Calculated properties

| crystal | symmetry | expt. | functional | result |
|---|---|---|---|---|
| orthorhombic barium zinc fluoride (BaZnF4) | Cmc21, no. 36 | - | DFT (r2SCAN) | bulk modulus B_0 62 GPa |
| cubic barium tin oxide | - | bulk modulus 145.87 GPa (cubic, ceramic, 298 K, about 95% dense, derived from measured E and G) | DFT (r2SCAN) | bulk modulus B_0 159 GPa |
| wurtz-stannite CdCu2SiS4 | - | volume 19.24 Å³/atom (diffraction) | vdW-DF3-opt2 | V/N 19.2 Å^3/atom |
| cubic Y2O3 | Ia-3 | a = 10.643 Å (298 K, diffraction) | RPBE | cell parameter a 10.744 angstrom |